{"compound": "NaLiSb2Se4", "space_group": "Cm", "system": "(010) surface, 14.3 Å film", "method": "SCAN", "remark": "doubtful: it includes the strain energy of another functional's geometry", "γ_surf [J/m^2]": 0.21}
{"compound": "Bi2GaAlO6", "space_group": "R3", "system": "Mg substituting for Bi (site 1 of 2), 1 in 8", "method": "r²SCAN", "substitution energy E_sub [eV]": -1.27}
{"compound": "InBF4", "space_group": "Pnma, #62", "method": "r²SCAN", "lattice parameter a [Å]": 9.011, "lattice parameter b [Å]": 5.593, "unit cell dimension c [Å]": 7.235, "expt.": "a = 9.173, b = 5.727, c = 7.349 Å (diffraction, on the paper's own axes)"}
{"compound": "AgCuS", "space_group": "Pnma, #62", "system": "point defect Mg_Cu, 1 in every 8 substituted", "method": "PBE", "lattice parameter a [Å]": 8.734, "lattice parameter b [Å]": 3.989, "unit cell dimension c [Å]": 6.677, "avg. dopant–NN distance (3 neighbors) [Å]": 2.436, "relative change in mean atomic volume [%]": 4.419}